PbCdS2 (Pmn21, no. 31)
functional: PBEsol
calculated bandgap: 1.0 eV

IGZO (R3m, no. 160)
functional: vdW-DF2
calculated bandgap: 1.4 eV
measured: InGaZnO4 (R-3m): band gap = 3.5 eV (single crystal)

ordered PbSe0.5Te0.5(11-20) (R-3m, no. 166), thickness t = 4.5 Å
functional: PBE
calculated bandgap: 1.4 eV
measured: bulk PbSe0.5Te0.5 (alloy, Fm-3m): band gap = 0.3 eV (300 K, optical gap)

NaCl-type potassium hydride(110), thickness t = 4.0 Å
functional: HSE06
calculated bandgap: 3.4 eV

CuAl2-type Zr2Rh(101), thickness t = 4.2 Å
functional: WC
calculated bandgap: 0.0 eV
measured: bulk Zr2Rh (I4/mcm): band gap = 0 eV (a metal, no gap)

potassium lutetium tetrafluoride(11-20) (R-3m, no. 166), thickness t = 5.9 Å
functional: PBEsol
remark: doubtful
calculated bandgap: 5.7 eV

ordered SnS1.5Se0.5 (Pmc21, no. 26)
functional: PBE+D3(BJ)
calculated bandgap: 0.7 eV

MoWP2O10 (P4mm, no. 99)
functional: r²SCAN
calculated bandgap: 0.0 eV

PtCu2Al2(001) (C2/m, no. 12), thickness t = 13.4 Å
functional: PBEsol
calculated bandgap: 0.0 eV

BiSbTe4(010) (C2/m, no. 12), thickness t = 6.9 Å
functional: PBEsol
calculated bandgap: 0.0 eV

lanthanum copper oxysulfide (P-6m2, no. 187)
functional: AM05
calculated bandgap: 0.2 eV
measured: LaCuOS (ZrCuSiAs type, P4/nmm): band gap = 3.1 eV (direct)

IrSbTe(100) (Pca21, no. 29), thickness t = 16.0 Å
functional: PBEsol
calculated bandgap: 0.2 eV

Mg3Al2Si3N8 (Pm, no. 6)
functional: HSE06@PBE
calculated bandgap: 4.1 eV

In2AlSb3(11-20) (P3m1, no. 156), thickness t = 4.5 Å
functional: r²SCAN
calculated bandgap: 1.4 eV

alpha-PtO2 (P-3m1)
functional: LDA (VWN)
calculated bandgap: 1.3 eV
measured: PtO2 (P-3m1): band gap = 1.8 eV (nanostructure, quoted from Jin et al.)

ordered Ba0.5Sr0.5Cd (Fm-3m, no. 225)
functional: LDA (VWN)
calculated bandgap: 0.0 eV

HfSSe (P3m1, no. 156), freestanding sheet, 2L
functional: HSE06@PBE
calculated bandgap: 1.4 eV

Mg3CdH5F3 (Amm2, no. 38)
functional: PBEsol
calculated bandgap: 2.6 eV

MnCo(110) (Pm-3m, no. 221), thickness t = 9.9 Å
functional: PBEsol
calculated bandgap: 0.0 eV

Sn3Si5 (P1)
functional: PBE0
calculated bandgap: 1.4 eV

lead sulphide, freestanding sheet
functional: WC
calculated bandgap: 1.3 eV

BiSbTeSe2, freestanding sheet
functional: HSE06
calculated bandgap: 1.0 eV

CaPd2Ge2(100) (I4/mmm, no. 139), thickness t = 8.5 Å
functional: r²SCAN
calculated bandgap: 0.0 eV
measured: bulk CaPd2Ge2 (I4/mmm): band gap = 0 eV (a metal, no gap)

BiSbSeTe2 (R3m), sheet, 3 layers
functional: PBEsol+D3(BJ)
calculated bandgap: 0.3 eV